DFT results

[DFT (LDA)] Janus SnSSe, isolated sheet, 4-layer-thick film: calculated direct band gap = 0.936 eV
[HSE06@PBE] In3GaTeSe3 (Cm), sheet, 1 layer: calculated direct band gap = 2.392 eV
[HSEsol] tetradymite-type Sb2SeTe2 (R-3m), sheet, 3 layers: calculated direct band gap = 0.420 eV [experiment: bulk Sb2SeTe2 (R-3m): band gap = 0.34 eV (296 K, optical transmission)]
[HSE06@PBE] ordered PbS0.8Te0.2 (No. 87): calculated direct band gap = 0.547 eV
[DFT (PBE)] 2H-Si (10-10), 10.0 Å thick hydrogen-passivated film: calculated direct band gap = 0.833 eV [experiment: bulk Si (Fd-3m): smallest direct gap = 3.29 eV (single crystal, 300 K, low-field Schottky-barrier electroreflectance)]
[WC] GeSi2N4 (010) (No. 11), 7.5-Å-thick slab: calculated direct band gap = 0.925 eV
[HSE06@PBE] ordered Ge0.125Si0.875 (No. 35): calculated direct band gap = 0.942 eV
[PW91] delafossite CuRhO2 (R-3m), (11-20) surface, 6.1 Å film (remark: doubtful: the gap is so narrow that the bands may be crossed or inverted): calculated direct band gap = 0.245 eV
[HSE06@PBE] InGaP2 (P3m1), (11-20) surface, 6.1 Å film: calculated direct band gap = 2.116 eV [experiment: bulk Ga0.5In0.5P (alloy, F-43m): band gap = 1.85 eV (direct)]
[DFT (r2SCAN)] cubic Rb2PtI6: calculated direct band gap = 0.634 eV [experiment: band gap = 1.33 eV (powder)]
[hybrid DFT (HSE06)] B2Te5 (100) (No. 87), 11.5-Å-thick slab: calculated direct band gap = 1.240 eV
[DFT (PBEsol)] Y2ScGaN4 (R3m), (11-20) surface, 8.2 Å film: calculated direct band gap = 0.715 eV